[PBEsol] ZnCdMg₂Se₄ (Pm): K_0 = 52 GPa
[PET-OMat-S (machine-learned potential)] BiSrBaCl (P4/mmm): K_0 = 25 GPa
[PBEsol] GaB₃Sb₄ (Amm2): K_0 = 85 GPa
[PET-MAD-S 1.6 (machine-learned potential)] spinel TiS₂: K_0 = 52 GPa [observed: TiS2 (P-3m1): bulk modulus = 45.9 GPa]
[LDA] Co (Fm3̄m): K_0 = 262 GPa [observed: bulk modulus = 182 GPa (300 K)]
[PBEsol] ThSbS (P4/nmm): K_0 = 94 GPa
[PET-MAD-S 1.6 (machine-learned potential)] Zn₅SSe₂Te₂ (R3m): K_0 = 57 GPa
[CHGNet 0.3.0 (machine-learned potential)] MoCrO₆ (P4/mmm): K_0 = 151 GPa
[PET-OMAD-S (machine-learned potential)] Li2TaAsO6 (P4/m): K_0 = 169 GPa
[rev-vdW-DF2] half-Heusler NiScSb: K_0 = 108 GPa
[MACE-MPA-0 (machine-learned potential)] PdCdO₂ (P4/mmm): K_0 = 148 GPa
[PBEsol] L12 Ga₃Sc: K_0 = 84 GPa
[LDA] HgInLi₂ (Fm3̄m), under 2 GPa pressure: K_0 = 63 GPa
[PBE] In₃PAs₂ (Imm2): K_0 = 52 GPa
[PET-OMAD-S (machine-learned potential)] TiZr₃Si₄ (Pm): K_0 = 138 GPa
[MACE-MPA-0 (machine-learned potential)] CrHf₂N₃ (C2/m), chemically ordered, C2/m: K_0 = 207 GPa